r²SCAN, corrected for spin-orbit coupling gives Bi4Ge3O12 (I-43d) a ΔEf of -1.50 eV/atom.

DFT-LDA gives Zr2InC MAX phase (P6_3/mmc) a bulk modulus B of 137 GPa. Experimentally, Zr2InC (P63/mmc) has a bulk modulus of 127 GPa (MAX phase).

r²SCAN0 predicts that layered perovskite Sr2RuO4 has a computed band-gap energy of 2.55 eV.

revPBE+D3 predicts that HgTe (F-43m) has a ΔEf of -0.03 eV/atom. In experiments on HgTe (F-43m), the formation enthalpy is -32.2 kJ/mol (cubic, 298 K).

r²SCAN0 predicts that CuSiO3·H2O dioptase has a computed band-gap energy of 5.44 eV. In experiments on it, the band gap is 3.8 eV (rhombohedral dioptase, hexahydrate, powder, 300 K, UV-VIS reflectance).

PBE+U predicts that zircon-type YbVO4 (remark: without LO-TO splitting) has an ω_max(Γ) of 866 cm^-1. Experiment gives YbVO4 (I41/amd) a highest zone-centre phonon of 898 cm⁻¹ (Raman).

r²SCAN+D3 gives cubic Laves phase GdIr2 a unit-cell edge length a of 7.532 Å. In the lab, it shows a = 7.55 Å (C15 Cu2Mg type).

r²SCAN gives La3S4 (I-43d) an elastic constant C33 of 110 GPa, an elastic constant C44 of 28.5 GPa and an elastic constant C66 of 28.5 GPa.

r²SCAN predicts that SrMn2As2 (P-3m1) has a c-axis lattice parameter of 7.278 Å. In experiments on it, a = 4.306, c = 7.315 Å (X-ray diffraction).

HSE06+D3 predicts that B2 RuAl (Pm-3m) has a unit-cell edge length a of 2.935 Å. When it is measured, a = 2.992 Å (diffraction).

r²SCAN gives β-MgMoO4 a volume per atom of 13.4 Å3/atom. As measured, MgMoO4 (C2/m) has a volume of 13.23 Å³/atom (293 K, diffraction).

revPBE+D3 predicts that NbS2Cl2 (C2/m) has a ΔEf of -1.09 eV/atom.

PBE0 predicts that CoPS3 (C2/m) has a computed band-gap energy of 3.64 eV.

HSE predicts that K3B6O10Br (R3m) (on the r2SCAN structure) has a computed direct band gap of 6.65 eV.

BEEF-vdW predicts that LaRu4Sb12 (Im-3) has a bulk modulus B of 87 GPa. In the lab, it shows a bulk modulus of 98 GPa (filled skutterudite).

GGA-PBEsol predicts that BaCu2GeS4 (P3_121) has a ΔEf of -0.86 eV/atom.